Calculated properties

Q: What does r2SCAN give for Rh3Ga5 (space group P-1)?
A: The elastic stiffness constant C11 is 253 GPa, the elastic stiffness constant C12 is 104 GPa, the elastic stiffness constant C13 is 91.9 GPa, the elastic stiffness constant C22 is 231 GPa, the elastic stiffness constant C23 is 120 GPa and the elastic stiffness constant C33 is 260 GPa.

Task: estimate the r2SCAN result for orthorhombic AuCaLaSi3 (space group Fmmm, no. 69).
Answer: ⟨V_Bader⟩(Ca) 14.2 Å3, ⟨V_Bader⟩(La) 22.5 Å3, ⟨V_Bader⟩(Au) 29.5 Å3 and ⟨V_Bader⟩(Si) 21.7 Å3

Q: What does r2SCAN shifted to the HSE06 gap give for Rb2Tl4O7 (space group P-31m)?
A: The calculated absorption threshold measured from the band-gap energy is 0.25 eV, the lowest photon energy with direct absorption coefficient α_dir ≥ 10 μm⁻¹ is 2.31 eV, the direct optical absorption coefficient α at λ = 589 nm is 8.8 per μm and the ideal solar conversion efficiency of a 0.5 micron thick PV cell without phonon-assisted absorption is 26.2 %.

Q: What does GW (G₀W₀@r2SCAN) give for hexagonal O3W (space group P6/mmm, no. 191)?
A: The calculated band-gap energy is 1.6 eV.
When O3W (hexagonal, P6/mmm) is measured, the band gap is 2.74 eV (nanostructure, UV-vis diffuse reflectance).

Q: What does r2SCAN+rVV10 give for monoclinic Br4Cl2Rb2Th (space group C2/m, no. 12)?
A: The electric field gradient Vzz at Rb is -2.03 ×10²¹ V/m², the η of the EFG at Rb is 0.15, the abs(CQ) for Rb is 6.56 MHz, the highest Rb NQR frequency is 3.29 MHz, the electric field gradient Vzz at Th is -14.7 ×10²¹ V/m² and the η of the EFG at Th is 0.37.

Task: estimate the r2SCAN result for trigonal Gd2HfN3 (space group P-3m1, no. 164).
Answer: mean net atomic charge of Gd from Bader analysis 1.72 e, mean net atomic charge of Hf from Bader analysis 2.25 e and mean net atomic charge of N from Bader analysis -1.89 e

Q: What does r2SCAN shifted to the HSE06 gap give for monoclinic Al2MgO6Te (space group C2/c, no. 15)?
A: The long-wavelength refractive index is 1.90, the optical permittivity ε_opt is 3.63, the 589 nm refractive index is 1.95, the optical birefringence (λ → ∞) is 0.091, the birefringence at 589 nm is 0.101 and the Vd is 30.

Task: estimate the HSE06 result for monoclinic F2Pd (space group P2_1/c, no. 14).
Answer: calculated lowest direct bandgap 2.73 eV and calculated E_gap with SO coupling 2.59 eV

Q: What does r2SCAN+U give for orthorhombic CrF8Mn2Sr (space group Cmmm, no. 65)?
A: The electron effective mass along [100] is 0.62 m₀, the effective electron mass in the b direction is 0.64 m₀ and the c-axis electron effective mass is 0.65 m₀.

Q: What does r2SCAN+rVV10 shifted to the HSE06 gap give for C20H20Br4I2N4 (space group P-1)?
A: The long-wavelength refractive index is 1.91, the optical permittivity ε_opt is 3.64, the 589 nm refractive index is 1.97, the optical birefringence (λ → ∞) is 0.391, the birefringence at 589 nm is 0.457 and the Vd is 19.

Q: What does r2SCAN+U give for Mg3V4(PO4)6 (space group P-1)?
A: The mean net atomic charge of Mg from Bader analysis is 1.78 e, the mean net atomic charge of V from Bader analysis is 2.04 e, the mean net atomic charge of P from Bader analysis is 3.89 e and the mean net atomic charge of O from Bader analysis is -1.54 e.

Task: estimate the r2SCAN+rVV10 result for orthorhombic InNb4Te8 (space group Imm2, no. 44).
Answer: effective electron mass in the b direction 0.53 m₀, electron effective mass along [100] 2.0 m₀ and c-axis electron effective mass 3.3 m₀